Computed values

Formula	Space group	System	expt.	Functional	Remark	Result
hexagonal BaTaTe$_{3}$	P6$_{3}$/mmc	-	-	DFT (PBEsol)	-	DOS within ~0.2 eV of E$_{F}$ 0.432 states/eV per atom
rhombohedral Cs$_{4}$CdAsP	R3m	-	-	DFT (PBEsol)	-	directionally averaged hole effective mass (harmonic mean) 1.132 m_0; Hill shear modulus 5.85 GPa; Young's modulus (Voigt–Reuss–Hill average) 15.30 GPa; C11 22.51 GPa; C12 9.29 GPa
trigonal TiMo$_{3}$CN$_{3}$	P3m1	-1.6% biaxial strain in the (0001) plane	-	DFT (PBEsol)	-	DOS within ~0.2 eV of E$_{F}$ 0.287 states/eV per atom; strain energy per atom 12.30 meV atom⁻¹; ⟨σ$_{∥}$⟩ (tension positive) -12.73 GPa
hexagonal Nb$_{2}$MnCo$_{3}$	P6$_{3}$/mmc	-	-	DFT (PBEsol)	-	net spin moment 0.3 μ_B/atom
Ti3Sn	Pm-3m	+1.5% uniaxial strain along [001], other dimensions held	-	DFT (PBEsol)	-	DOS within ~0.2 eV of E$_{F}$ 1.380 states/eV per atom; Fermi velocity averaged over the Fermi surface 1.902 10⁵ m/s; strain energy per atom 0.819 meV atom⁻¹; axial stress under uniaxial loading (tensile positive) 1.969 GPa
rhombohedral BiAlO$_{3}$	R3m	-	-	DFT (PBE)	-	directionally averaged hole effective mass (harmonic mean) 1.270 m_0
cubic Co	Fm-3m	+1.5% uniaxial strain along [111], other dimensions held	Co (cubic close-packed (fcc), nanocrystalline, Fm-3m): ordered moment = 1.8 μB (film, 21.6 nm, for Co, 300 K, SQUID magnetometry)	PW91	-	DOS within ~0.2 eV of E$_{F}$ 1.200 states/eV per atom; Fermi velocity averaged over the Fermi surface 3.658 10⁵ m/s; spin polarisation near the Fermi level -74.36 %; largest atomic spin magnetic moment 1.725 μB
laitakarite (Bi$_{4}$Se$_{3}$)	-	+2% biaxial strain in the (11-20) plane	unstrained Bi4Se3 (laitakarite type, R-3m): a = 4.27, c = 39.97 Å	PBE+D3(BJ)	-	c 40.30 Å; mass density 8.338 g cm⁻³; nearest-neighbor distance averaged over all atoms 2.962 Å; minimum first-shell coordination distance d$_{min}$ of Se 2.897 Å; longest Se bond length in the first coordination shell 3.112 Å; relative change in the (11-20) interplanar spacing -1.536 %
fluorite-type SnO$_{2}$	-	on the lattice of ZrO2	unstrained SnO2 (P42/mnm): electron mass = 0.3 m_e (density-of-states)	r2SCAN meta-GGA	-	average electron effective mass 0.14 m_0
tetragonal Ge$_{9}$Si	I-4m2	-	-	DFT (PBEsol)	doubtful: the gap is so narrow that the bands may be inverted	directionally averaged hole effective mass (harmonic mean) 0.040 m_0
rhombohedral Ge$_{5}$Si$_{9}$	R3m	-0.75% uniaxial strain along [0001]	-	DFT (PBE)	-	a-axis lattice constant 3.936 Å; c 66.90 Å; mass density 3.418 g cm⁻³; nearest-neighbor distance averaged over all atoms 2.389 Å; minimum first-shell coordination distance d$_{min}$ of Si 2.355 Å; longest Si bond length in the first coordination shell 2.417 Å
Cu4InBi	F-43m	-	-	PET-OMat-S (machine-learned potential)	-	Hill shear modulus 19.31 GPa; Young's modulus (Voigt–Reuss–Hill average) 54.06 GPa; polycrystalline Poisson's ratio ν (Hill average) 0.400; polycrystalline longitudinal sound velocity 3.459 km s⁻¹; transverse elastic wave velocity in the polycrystal 1.412 km s⁻¹; θ$_{D}$ from elastic constants 186.8 K
monoclinic Li$_{5}$AgCl$_{6}$	C2/m	+1% biaxial strain in the (010) plane	-	DFT-LDA	-	volume 16 A^3/atom
monoclinic Y$_{2}$ScAlN$_{4}$	P2/m	-	-	PET-OMAD-S+D3(BJ) (machine-learned potential)	without LO-TO splitting	highest-frequency Γ mode without LO–TO splitting 665 cm^-1
orthorhombic MnCo$_{2}$Pt	Pmm2	-	-	PET-OMat-S (machine-learned potential)	-	Hill shear modulus 65.64 GPa; Young's modulus (Voigt–Reuss–Hill average) 170.1 GPa; polycrystalline Poisson's ratio ν (Hill average) 0.295; polycrystalline longitudinal sound velocity 4.347 km s⁻¹; transverse elastic wave velocity in the polycrystal 2.343 km s⁻¹; θ$_{D}$ from elastic constants 333.1 K
SnSb$_{2}$Te$_{4}$	-	two-dimensional structure, +3% biaxial strain in its plane	-	r2SCAN meta-GGA	-	electron affinity 4.6 eV
rocksalt SrTe	Fm-3m	+0.8% biaxial strain in the (001) plane	-	DFT (PBE)	without LO-TO splitting	highest-frequency Γ mode without LO–TO splitting 123 cm^-1
triclinic Sr$_{2}$CrN$_{3}$	P-1	at 12 GPa	Sr2CrN3 (P-1) at ambient pressure: volume = 15.60 Å³/atom (173 K, diffraction)	r2SCAN meta-GGA	-	volume 14 A^3/atom
Sr2ZnMoO6	Fm-3m	-2% uniaxial strain along [001]	unstrained Sr2ZnMoO6 (I4/m): volume = 12.46 Å³/atom (diffraction)	DFT-LDA	-	volume 12 A^3/atom
trigonal InAl$_{2}$N$_{3}$	P3m1	+2% uniaxial strain along [11-20]	-	DFT (PBE)	-	a-axis lattice constant 3.253 Å; c 8.060 Å; mass density 4.677 g cm⁻³; nearest-neighbor distance averaged over all atoms 1.935 Å; minimum first-shell coordination distance d$_{min}$ of Al 1.871 Å; longest Al bond length in the first coordination shell 1.989 Å
rhombohedral GaGeInO$_{4}$	R3m	-	-	r2SCAN meta-GGA	without LO-TO splitting	highest-frequency Γ mode without LO–TO splitting 707 cm^-1
L10 FeNi	P4/mmm	+1% biaxial strain in the (001) plane	-	PET-OMat-S (machine-learned potential)	-	minimum optical phonon frequency ω$_{min}$ at the Γ point (imaginary modes negative) 204.6 cm^-1
Mo3ReS4Te4	#6	under an applied pressure of 2 GPa	-	r²SCAN+D3(BJ)	-	DOS within ~0.4 eV of E$_{F}$ 0.310 states/eV per atom
trigonal Zr$_{2}$HfCN$_{2}$	P3m1	-	-	SevenNet-l3i5 (machine-learned potential)	-	volume 12 A^3/atom